[r2SCAN] ZrSi [F4̄3m, #216]: volume per atom = 28.3 A^3/atom; vs expt.: ZrSi (Cmcm): volume = 17.49 Å³/atom (diffraction)
[HSE06] CaTiPt2Al [I-4m2] (remark: doubtful: it includes the strain energy of another functional's geometry): ΔH_f = -1.00 eV/atom
[r2SCAN] Cu₂ZnGeTe₄ [I4̄2m, #121], +1.5% uniaxial deformation along [100]: unit-cell parameter c = 11.91 Å, theoretical density = 5.893 g cm⁻³, average nearest-neighbor distance = 2.583 Å, minimum first-shell distance around Cu = 2.557 Å, maximum first-shell Cu–neighbour separation r_max = 2.558 Å, mean lateral strain ε_lat = -0.530 %; vs expt.: unstrained Cu2ZnGeTe4 (I-42m): c = 11.848 Å (reported as stannite, Cu/Zn disorder likely, X-ray diffraction); unstrained Cu2ZnGeTe4 (stannite, I-42m): density = 6.067 g/cm³ (300 K, X-ray)
[HSE06] Ca₃Al₄Ga₂ [P6̄2m, #189]: computed electronic band gap = 0.00 eV
[HISS] NaIn3P2Te2 [P-4m2], -2% biaxial strain in the (001) plane: minimum optical phonon frequency ω_min at the Γ point (imaginary modes negative) = 26.72 cm^-1
[r2SCAN] Sc2PtPd [Fm-3m]: volume per atom = 17.7 A^3/atom
[AM05] Ta₂Ru [P4/mmm, #123]: N(E) within ~0.2 eV of E_F = 0.820 states/eV per atom
[r2SCAN] orthorhombic ZrMo₂O₈: volume per atom = 18.1 A^3/atom; vs expt.: volume = 17.87 Å³/atom (diffraction)
[HSE12] YSc2Rh3Ni6 [C2/m] (remark: doubtful: it relaxed to a cell whose proportions differ from the given one's by over 8%): magnetic moment per atom = 0.34 μB/atom
[PBEsol] MgTi₂Pt₃ [P4/mmm, #123]: N(E) within ~0.2 eV of E_F = 0.803 states/eV per atom, Voigt–Reuss–Hill shear modulus = 82.44 GPa, VRH Young's modulus = 214.3 GPa, single-crystal elastic constant C11 = 298.5 GPa, single-crystal elastic constant C12 = 103.7 GPa, single-crystal elastic constant C13 = 134.3 GPa
[PBEsol] 8H-SiC [P63mc], -1.5% uniaxial strain along [0001]: computed min. direct gap = 2.746 eV; vs expt.: unstrained SiC (cubic, F-43m): smallest direct gap = 6.0 eV (300 K)
[PBEsol] WAu [Cmme, #67]: N(E) within ~0.2 eV of E_F = 0.584 states/eV per atom, average band velocity magnitude at E_F = 5.088 10⁵ m/s
[HSE06] YCu4Zn2 [I4/mmm]: single-crystal elastic constant C33 = 180.4 GPa, single-crystal elastic constant C44 = 25.57 GPa, Poisson's ratio (Hill) = 0.337, longitudinal wave velocity of the polycrystalline aggregate = 4.371 km/s, transverse elastic wave velocity in the polycrystal = 2.169 km/s, Debye temperature (elastic) = 293.7 K
[r2SCAN] Sc₄In₃GaO₁₂ [P1̄, #2]: ΔH_f = -2.76 eV/atom
[PET-MAD-S 1.6 (machine-learned potential)] GaAsSSe3 [P1] (remark: without LO-TO splitting): maximum zone-center phonon frequency (no LO-TO splitting) = 375 cm^-1
[HLE17] ZnHfN₂ [P3m1, #156], under 15 GPa pressure: computed electronic band gap = 2.67 eV
[HSE06+D3] Te₂Se [P6₃mc, #186], +1% uniaxial deformation along [11̄00]: minimum optical phonon frequency ω_min at the Γ point (imaginary modes negative) = 15.31 cm^-1
[LDA] Ti₃Se₂S₄ [C2/m, #12], under 2 GPa pressure: N(E) within ~0.2 eV of E_F = 0.260 states/eV per atom
[EAM (force field)] FePd2Cu [P4/mmm], -1.5% uniaxial strain along [001]: volume per atom = 13.4 A^3/atom
[LDA] Ba₂HgO₂Cl₂ [C2/m, #12] (remark: doubtful): directionally averaged hole effective mass (harmonic mean) = 2.805 m0
[PBEsol] PrMn₂SiGe [Cmcm, #63] (remark: doubtful: the reference from which the result counts may be unsound): mixing energy relative to PrMn₂Si₂ and PrMn₂Ge₂ in the I4/mmm structure = -8.064 meV per atom
[PBEsol] TaMo₅Rh₂ [P4̄m2, #115]: Voigt–Reuss–Hill shear modulus = 105.7 GPa, VRH Young's modulus = 280.9 GPa, single-crystal elastic constant C11 = 513.7 GPa, single-crystal elastic constant C12 = 163.0 GPa, single-crystal elastic constant C13 = 159.1 GPa, single-crystal elastic constant C33 = 477.7 GPa
[HSE06] L12 TiPd₃, -3% uniaxial deformation along [111] (remark: without LO-TO splitting): maximum zone-center phonon frequency (no LO-TO splitting) = 237 cm^-1
[HSE06+BSE] high-temperature hexagonal BaAl₂O₄, applied [11̄00]–[0001] shear of +5.4%: real part of the complex refractive index at 589 nm with excitonic effects = 1.789; vs expt.: unstrained BaAl2O4 (P63): refractive index = 1.683 (at 589 nm)
[HSE06] In₄GaP₃As₂ [Imm2, #44]: electron effective mass m* = 0.06 m0
[r2SCAN+D3(BJ)-ATM] LuZrGe [P4/nmm, #129]: volume per atom = 21.9 A^3/atom
[r2SCAN+D3(BJ)] TiZrSnS₆ [Cm, #8]: electron effective mass m* = 0.74 m0
[HSE06] HgPbF₆ [R3̄, #148], same cell size and shape as HgSnF₆: minimum optical phonon frequency ω_min at the Γ point (imaginary modes negative) = 79.88 cm^-1
[PET-MAD-S 1.6 (machine-learned potential)] La₂AlCd [Cmmm, #65]: volume per atom = 28.9 A^3/atom
[PET-OMat-S (machine-learned potential)] Cu₂HgGeS₃Te [Cm, #8]: Voigt–Reuss–Hill shear modulus = 23.79 GPa, VRH Young's modulus = 62.74 GPa, frequency of the highest optical mode at Γ in the computed cell = 329.2 cm^-1, Poisson's ratio (Hill) = 0.319, longitudinal wave velocity of the polycrystalline aggregate = 3.939 km/s, transverse elastic wave velocity in the polycrystal = 2.031 km/s
[CHGNet 0.3.0 (machine-learned potential)] Ga₄Sb₃P [P4̄3m, #215], -4.5% [111] uniaxial strain, lateral dimensions fixed: minimum optical phonon frequency ω_min at the Γ point (imaginary modes negative) = 31.58 cm^-1
[HSE06] Sr2Sn3O8 [C2/m]: transverse elastic wave velocity in the polycrystal = 2.911 km/s, Debye temperature (elastic) = 394.4 K